Heusler LiAg2Sn (Fm-3m): theory against experiment

Volume: measured: 17.90 Å³/atom (293 K, diffraction) | calculated: r2SCAN meta-GGA 18.12 Å³/atom; rVV10 18.82 Å³/atom; RPBE 19.15 Å³/atom; PET-OMat-S (machine-learned potential) 18.76 Å³/atom; revTPSS 17.47 Å³/atom; rev-vdW-DF2 18.96 Å³/atom; DFT (PBE) 18.66 Å³/atom; SCAN 17.85 Å³/atom; DFT-LDA 17.02 Å³/atom; PET-OMAD-S (machine-learned potential) 17.52 Å³/atom; SevenNet-l3i5 (machine-learned potential) 18.77 Å³/atom; r2SCAN+rVV10 17.81 Å³/atom; DFT (PBEsol) 17.55 Å³/atom; LAK 19.82 Å³/atom
Lattice constant a: measured: 6.592 Å (X-ray diffraction) | calculated: DFT (PBEsol) 6.548 Å; r2SCAN meta-GGA 6.62 Å; DFT (PBE) 6.684 Å